triclinic CKO3 (P-1, no. 2) by evGW0 → theoretical energy band gap 9.3 eV
rhombohedral BrNi2Po2 (R-3m, no. 166) by r²SCAN, from the Fermi surface → average plasma frequency 3.25 eV
monoclinic Cs3Na2O5Ta (C2/c, no. 15) by an optimally tuned hybrid (PBE-based, with a spin-orbit correction) → excess of the minimum direct energy gap over Eg as predicted by the optimally tuned hybrid 0.05 eV
lautite (CuAsS) (Pnma) by r²SCAN+D4 → volume 19 A^3/atom; vs measured: volume = 19.35 Å³/atom (298 K, diffraction)
SrCd2Si2 (I4/mmm) by r2SCAN → net magnetization 0.0 μ_B/atom
tetragonal IrRuSb2Zr2 (P-4m2, no. 115) by r2SCAN → enthalpy of formation -0.9 eV per atom
cubic GeLa2MgO6 (Fm-3m, no. 225) by r²SCAN, averaged at 300 K → mean hole effective mass mh* 1.72 m_e
LiMgAg (I4mm), wavelength: 350, thickness: 10 by PBEsol, from the optical spectrum → plasma frequency of the conduction electrons 7.62 eV